| Formula | Symmetry | System | Theory | Calculated band gap [eV] | experiment |
|---|---|---|---|---|---|
| ordered GaTe0.5Se0.5 | - | sheet, +1% equibiaxial in-plane strain | HSE06 | 2.08 | - |
| Ni4Ag5Sn3 | P3m1 | at 3 GPa | vdW-DF2 | 0.00 | - |
| orthorhombic Ba3AlAs3 | Cmce, #64 | - | PBE | 0.67 | - |
| orthorhombic BaSrZrHfO6 | Pmmm, #47 | - | PBE0@PBE | 5.97 | - |
| rhombohedral GaAlO3 | R32, #155 | - | PBE | 4.07 | GaAlO3 (alloy, R-3c): band gap = 6.45 eV (film, XPS energy-loss onset) |
| Mg2ZrGeO6 | R3 | - | PBE0@PBE | 6.60 | - |
| monoclinic Ti2SiO6 | C2, #5 | -3% uniaxial deformation along [001] | AM05 | 3.58 | - |
| orthorhombic PbBiO2Cl | Cmcm, #63 | - | PBE | 2.00 | optical gap = 2.45 eV (at an unstated temperature, by diffuse reflectance, on a powder) |